Calculated properties

Formula; Space group; Case; Functional; Remark; Result; experimental value
8H-SiC; -; ε_biax = +2% in the (0001) plane; PET-MAD-S 1.6 (machine-learned potential); -; "strain-induced change in total energy 13.66 meV atom⁻¹; average in-plane normal stress (+ tensile, − compressive) 10.22 GPa"; -
ordered Ge0.75Si0.25; P-3m1, #164; (11-20) in-plane biaxial strain of +2%, no out-of-plane cell relaxation; GFN1-xTB (tight binding); -; lowest zone-centre optic mode frequency (negative when imaginary) 45.25 cm⁻¹; -
Hf2ZrSiO8; I-4m2, #119; -; PBEsol+U; -; calculated electronic band gap 4.08 eV; -
ZrWN2; P-6m2; -; MACE-MPA-0 (machine-learned potential); -; ΔEf -0.77 eV/atom; -
Ge2SbAlSe5; P3m1; -0.8% biaxial strain in the (0001) plane; rev-vdW-DF2; -; perpendicular strain ε⊥ along the (0001) normal 0.704 %; -
ordered Ge0.5Si2.5N4; I-4, #82; ε_biax = +3% in the (001) plane; GGA-PBE; -; average in-plane normal stress (+ tensile, − compressive) 10.39 GPa; -
CaPbPt3O8; R3m; +3% uniaxial strain along [11-20]; LDA; -; cell volume per atom 13.5 Å³/atom; -
Zn4GeSi3N8; P-4, #81; -; LDA; -; conduction-band effective mass 0.31 m_e; -
Pb2P2O7; P2_1/c, #14; ε_biax = +4.5% in the (001) plane; HSE06@PBE; -; calculated direct band gap 5.301 eV; -
ordered WS1.75Se0.25; P3m1, #156; P = 1 GPa; PBE+D3(BJ); -; calculated electronic band gap 0.69 eV; -
PtPd2NiGe4; Pm, #6; -; r²SCAN; -; cell volume per atom 15.5 Å³/atom; -
TaAs; P6_3/mmc, #194; -; PW91; doubtful: it includes the strain energy of another functional's geometry; relative energy E_rel (reference: I41md structure) 84.52 meV atom⁻¹; -
CaCoMnO4; Pnma, #62; -; r²SCAN; -; net magnetization 0.00 Bohr magnetons per atom; -
open-framework Si (Si24); Cmcm; +3% biaxial strain in the (100) plane; GGA-PBEsol; -; "cell parameter a 3.779 Å; b lattice parameter 11.01 Å; c-axis lattice parameter 13.04 Å; density 2.063 g/cm³; mean distance to the closest neighbouring atom 2.372 Å; shortest Si nearest-neighbour distance 2.369 Å"; "Si (Cmcm): a = 3.815, b = 10.684, c = 12.628 Å (single crystal, 100 K, single-crystal X-ray diffraction, on the paper's own axes); unstrained Si (Si24, Cmcm): density = 2.163 g/cm³"
CoPtPdNi; Cmmm, #65; +1.5% strain applied along the [001] axis; EAM (force field); -; cell volume per atom 12.9 Å³/atom; -
W2HfSi6; C2/m; -; GGA-PBEsol; -; electronic density of states near the Fermi level (within about 0.2 eV) 0.214 states/eV per atom; -